Simulation summary

compound, space group, case, method, result, measured
Fe₆PtGe, "P4/mmm, tetragonal", -, DFT (PBE), electronic density of states near the Fermi level (within about 0.2 eV) 0.778 states/eV per atom; spin polarization P close to the Fermi level -32.31 %; maximum atom-resolved spin moment 2.617 μ_B, -
h-MgO, "P6₃/mmc, hexagonal", -0.8% isotropic strain within the (11-20) plane, DFT (PBE), low-frequency dielectric constant 7.1, unstrained MgO (Fm-3m): static permittivity = 9.65
Cs₃RbLi₂In₂Br₁₂, "R3m, rhombohedral", -, r2SCAN+rVV10, calculated energy band gap 2.73 eV, -
Cd2SSe, Pmc21, -, HSE06 hybrid DFT, calculated energy band gap 1.91 eV, -
Ce₂SnO₆, "P-3m1, trigonal", -, DFT (PBEsol), volume 12.5 Å^3/atom, -
L21 Ni₂MnSn, -, +1.6% isotropic strain within the (111) plane, DFT (PBEsol), net spin moment 0.99 Bohr magnetons per atom, unstrained Ni2MnSn (Fm-3m): saturation moment per atom = 1.002 μB (low-temperature magnetization)
TaNbC₂, "Imma, orthorhombic", -, PET-MAD-S 1.6 (machine-learned potential), volume 11.2 Å^3/atom, -
MoGeSi, "I4mm, tetragonal", -, SevenNet-0 (machine-learned potential), formation enthalpy -0.38 eV atom⁻¹, -